Formula  Symmetry  Case  Functional  Remark  Result  experiment
zinc-blende CdS  F-43m  +2% uniaxial strain along [111]  DFT-PBE  -  energy relative to the unstrained cell 2.053 meV/atom; uniaxial stress, positive in tension 1.384 GPa  -
C1 Cr1 Mo1  I-4m2  -  r2SCAN+rVV10  -  density of states within about 0.2 eV of the Fermi level 0.624 states/eV per atom  -
Mg2Co3O5  I-4m2  -  TPSS  -  density of states within about 0.2 eV of the Fermi level 0.370 states/eV per atom; spin polarisation near the Fermi level 8.42 %; largest spin moment on one atom 2.363 μB  -
Ti2SiGe  C2/m  +1% biaxial strain in the (001) plane  DFT-PBEsol  without LO-TO splitting  highest zone-center phonon 343 cm⁻¹  -
ZrO2  Pca21  +1% biaxial strain in the (001) plane  PET-MAD-S 1.6 (machine-learned potential)  -  volume 11.5 Å³ per atom  unstrained ZrO2 (Pca21): volume 11.28 Å³/atom (diffraction)
Na2 O3 Ru1  C2/m  -  DFT-PBE  -  theoretical band gap 0.00 eV  -
ordered Sc$_{0.4}$In$_{0.4}$Al$_{0.2}$N  I4mm  +2.4% uniaxial strain along [001], other dimensions held  DFT-PBEsol  doubtful: the gap is so narrow that the bands may be crossed or inverted  theoretical band gap 0.13 eV  -
C3 Ge1 Ta4  P-43m  -  PET-OMat-S (machine-learned potential)  -  formation energy 0.11 eV per atom  -